{"compound": "trigonal Cs2PtO", "space_group": "P-3m1, No. 164", "method": "hybrid DFT (HSE06)", "computed least direct gap [eV]": 1.54, "density [g/cm³]": 7.18, "energy above competing phases [meV/atom]": 216}
{"compound": "PaO2(IO3)", "space_group": "Pmn21", "method": "hybrid DFT (HSE06)", "computed least direct gap [eV]": 4.39, "computed band gap with spin-orbit coupling [eV]": 3.67}
{"compound": "monoclinic PtBrCl2", "space_group": "C2/m, No. 12", "method": "hybrid DFT (HSE06)", "computed least direct gap [eV]": 1.70}
{"compound": "Sb3S4Cl", "space_group": "P21", "method": "hybrid DFT (HSE06)", "computed least direct gap [eV]": 1.82, "computed band gap with spin-orbit coupling [eV]": 1.73}
{"compound": "orthorhombic indium(I) tetrafluoroborate", "space_group": "Pbcn, No. 60", "method": "hybrid DFT (HSE06)", "computed least direct gap [eV]": 5.51}
{"compound": "LiBF4", "space_group": "Cmcm", "method": "hybrid DFT (HSE06)", "computed least direct gap [eV]": 11.40}
{"compound": "cubic Hg2NI", "space_group": "Fd-3m, No. 227", "method": "hybrid DFT (HSE06)", "computed least direct gap [eV]": 2.18}
{"compound": "cubic Ca3AsCl3", "space_group": "Pm-3m, No. 221", "method": "r²SCANh", "computed least direct gap [eV]": 2.77, "density [g/cm³]": 2.64}
{"compound": "rhombohedral NaAcO2", "space_group": "R-3m, No. 166", "method": "hybrid DFT (HSE06)", "computed least direct gap [eV]": 5.01, "density [g/cm³]": 6.66}
{"compound": "monoclinic H5O2F", "space_group": "P2_1, No. 4", "method": "DFT (r2SCAN)", "computed least direct gap [eV]": 6.75}
{"compound": "ferroelectric tin thiohypodiphosphate", "method": "hybrid DFT (HSE06)", "computed least direct gap [eV]": 2.73, "computed band gap with spin-orbit coupling [eV]": 2.54}
{"compound": "orthorhombic Ba2SrBiN", "space_group": "Amm2, No. 38", "method": "hybrid DFT (HSE06)", "computed least direct gap [eV]": 0.27}
{"compound": "monoclinic Ca2Ge3Te5", "space_group": "Cm, No. 8", "method": "hybrid DFT (HSE06)", "computed least direct gap [eV]": 1.34}
{"compound": "tetragonal Li2(BH4)Cl", "space_group": "I4_1/a, No. 88", "method": "hybrid DFT (HSE06)", "computed least direct gap [eV]": 7.83}
{"compound": "orthorhombic bismuth sulfobromide", "space_group": "Pnma, No. 62", "method": "hybrid DFT (HSE06)", "computed least direct gap [eV]": 2.37, "experiment": "BiSBr (Pnma): smallest direct gap = 2.03 eV (film, photothermal deflection spectroscopy)"}
{"compound": "cubic GdIrH6", "space_group": "F-43m, No. 216", "method": "hybrid DFT (HSE06)", "computed least direct gap [eV]": 4.67, "density [g/cm³]": 7.11}
{"compound": "PbBeF4", "space_group": "Pnma", "method": "hybrid DFT (HSE06)", "computed least direct gap [eV]": 6.82}
{"compound": "ferroelectric lithium tantalate", "method": "hybrid DFT (HSE06)", "computed least direct gap [eV]": 5.49, "computed band gap with spin-orbit coupling [eV]": 5.34, "experiment": "smallest direct gap = 4.9 eV (298 K), band gap = 4.8 eV"}
{"compound": "orthorhombic barium hexafluorozirconate", "space_group": "Cmme, No. 67", "method": "hybrid DFT (HSE06)", "computed least direct gap [eV]": 8.77}
{"compound": "hexagonal LiBa2CuAs2", "space_group": "P-6m2, No. 187", "method": "hybrid DFT (HSE06)", "computed least direct gap [eV]": 0.95}
{"compound": "BaBeF4", "space_group": "I41/a", "method": "DFT (r2SCAN)", "computed least direct gap [eV]": 8.55}
{"compound": "CdI2-type SiS2", "space_group": "P-3m1", "method": "hybrid DFT (HSE06)", "computed least direct gap [eV]": 2.85}
{"compound": "LaPaN2Se", "space_group": "P2/m", "method": "r²SCAN+rVV10", "computed least direct gap [eV]": 1.67}
{"compound": "CsLuO2", "space_group": "R-3m", "method": "hybrid DFT (HSE06)", "computed least direct gap [eV]": 4.09}
{"compound": "RbK2Cu3P2", "space_group": "R-3m", "method": "hybrid DFT (HSE06)", "computed least direct gap [eV]": 2.08}
{"compound": "β-PtI2", "space_group": "P21/c", "method": "hybrid DFT (HSE06)", "computed least direct gap [eV]": 2.09}
{"compound": "cubic Rb2AgScCl6", "space_group": "Fm-3m, No. 225", "method": "hybrid DFT (HSE06)", "computed least direct gap [eV]": 4.82}
{"compound": "trigonal BaHfV2O8", "space_group": "P-3m1, No. 164", "method": "hybrid DFT (HSE06)", "computed least direct gap [eV]": 4.69}
{"compound": "orthorhombic Na5YO4", "space_group": "Immm, No. 71", "method": "DFT (r2SCAN)", "computed least direct gap [eV]": 2.61}
{"compound": "cubic thallium fluoride", "space_group": "Fm-3m, No. 225", "method": "hybrid DFT (HSE06)", "computed least direct gap [eV]": 3.06}
{"compound": "TaBO4", "space_group": "I41/amd", "method": "hybrid DFT (HSE06)", "computed least direct gap [eV]": 5.34}
{"compound": "AgGaSiSe4", "space_group": "I-4", "method": "DFT (r2SCAN)", "computed least direct gap [eV]": 2.34}